formula	symmetry	system	method	remark	result	expt.
BaLaAuSe2S	Cmcm	electrons	HSE06 + spin-orbit coupling	-	S at carrier concentration 1e+18 cm⁻³ and T = 600 K -565 uV/K; S at carrier concentration 1e+19 cm⁻³ and T = 600 K -369 uV/K; S at carrier concentration 1e+20 cm⁻³ and T = 600 K -188 uV/K; S at carrier concentration 1e+21 cm⁻³ and T = 600 K -60 uV/K	-
LiH2AsO4	Pna21	-	DFT (r2SCAN)	-	rms vibrational amplitude of lithium along a single axis at T = 0 K 0.084 angstrom; rms vibrational amplitude of hydrogen along a single axis at T = 0 K 0.126 angstrom; rms vibrational amplitude of arsenic along a single axis at T = 0 K 0.042 angstrom; rms vibrational amplitude of oxygen along a single axis at T = 0 K 0.068 angstrom	-
CrB-type NiB	-	-	DFT (r2SCAN)	-	intrinsic resistivity at 300 K 9.7 micro-ohm cm	resistivity = 50 μΩ cm (295 K)
PtCu7	Fm-3m	-	DFT (r2SCAN)	-	Raman efficiency dS/dΩ of the most intense line 0 ×10⁻⁹ per cm per sr; Raman efficiency (total) 0 ×10⁻⁹ per cm per sr	-
C2H10As2N2O4	C2/c	-	r²SCAN+rVV10	-	C-projected ⟨ωph⟩ 821 1/cm; H-projected ⟨ωph⟩ 1723 1/cm; As-projected ⟨ωph⟩ 226 1/cm; O-projected ⟨ωph⟩ 404 1/cm; N-projected ⟨ωph⟩ 716 1/cm	-
Ba5BiSbO2	P4/mmm	holes	r²SCAN + spin-orbit coupling	The undoped crystal's own electrons and holes change the coefficient by 10 μV/K or more up to 10¹⁸ per cm³ at 600 K and up to 10¹⁹ at 900 K, and the second set's often at heavier doping and lower temperature too. Those values, of which some even have their sign reversed, hang on the gap, and on giving electrons and holes the same relaxation time. r2SCAN usually makes a gap too narrow. HSE06 gives these bands a gap of 0.52 eV	S at carrier concentration 1e+18 cm⁻³ and T = 600 K 261 uV/K; S at carrier concentration 1e+19 cm⁻³ and T = 600 K 266 uV/K; S at carrier concentration 1e+20 cm⁻³ and T = 600 K 131 uV/K; S at carrier concentration 1e+21 cm⁻³ and T = 600 K 57 uV/K	-
Ag2HgSiTeS3	Cm	-	r²SCAN+rVV10	-	energy above the ground-state hull 68 meV per atom; atomization energy per atom 3.27 eV per atom; D_calc 5.84 g/cm3; heat of formation with spin-orbit effects included -0.319 eV per atom	-
C15 LuRh2	Fd-3m	-	DFT (r2SCAN)	-	median phonon energy weighted by contribution to the resistivity at 77 K 12 meV	-